Simulation summary

| Crystal | Space group | Case | Method | Remark | Result | measured |
|---|---|---|---|---|---|---|
| Cs2TaOI5 | I4mm, no. 107 | - | WC | - | electron band mass 0.93 m0 | - |
| K2MnGeF6 | R-3, no. 148 | magnetic configuration: parallel | AM05 | - | max. atomic spin moment m_s 4.534 μB | - |
| Pb2SnZnS4 | Pm, no. 6 | 2 GPa | DFT-HSE06 | - | maximum distance from Pb to its first-shell neighbors 3.340 angstrom; dilatation ΔV/V -8.466 % | - |
| LiZrIrSn | F-43m, no. 216 | - | DFT-r2SCAN | - | min. optical phonon freq. at Γ (imag. as negative) 151.2 cm^-1 | - |
| LiNbFeSn | F-43m, no. 216 | - | PET-OMat-S (machine-learned potential) | - | min. optical phonon freq. at Γ (imag. as negative) 188.2 cm^-1 | - |
| LaFeO3 | Pm-3m, no. 221 | - | PET-OMat-S (machine-learned potential) | without LO-TO splitting | highest optical phonon frequency at Γ 612 cm^-1 | LaFeO3 (Pnma): highest zone-centre phonon 642 cm⁻¹ (at 80 K, by Raman scattering, on a powder) |
| SnF4 | C2/c, no. 15 | 4 GPa | rVV10 | - | calculated bandgap energy 2.81 eV | - |
| MnAl | Pm-3m | +1.6% biaxial strain in the (001) plane | MS1 | - | net magnetic moment μ 1.28 μB/atom | - |
| Al2RuCu2 | I4/mmm, no. 139 | - | MACE-MPA-0 (machine-learned potential) | - | formation energy -0.45 eV/atom | - |
| Ga4Al2N5P | Cm, no. 8 | - | mTASK | - | median of the optical transition energies 8.262 eV | - |
| Co5Pd3 | R3m | at 2.5 GPa | DFT-r2SCAN | - | calculated bandgap energy 0.00 eV | - |
| Mn2Ti3GaS8 | R-3m, no. 166 | - | DFT-PBEsol | not the ground state | density 3.786 g cm⁻³; ⟨d_NN⟩ 2.342 angstrom; a 6.954 angstrom; c-axis length 18.21 angstrom; avg. NN distance at the Ti site (6 neighbors) 2.440 angstrom | - |
| Ta3B2 | P4/mbm, no. 127 | (110) plane strained biaxially by -3% | rSCAN | - | calculated bandgap energy 0.00 eV | - |
| V5Mo3 | P4/mmm | - | DFT-PBEsol | - | volume 13.8 Å^3/atom | - |
| LaClAt2 | R3m | +2% biaxial strain in the (0001) plane | r²SCAN+D3(BJ) | - | hole effective mass m_h* harmonically averaged over directions 0.533 m0; E_strained − E_unstrained 7.229 meV/atom; average in-plane stress (σ_xx + σ_yy)/2 (tensile > 0) 1.485 GPa | - |
| W3ZrS7Te | P3m1, no. 156 | (0001) plane strained biaxially by -0.8% | r²SCAN+D3(BJ) | - | out-of-plane strain ε_⊥ for the (0001) orientation 0.261 % | - |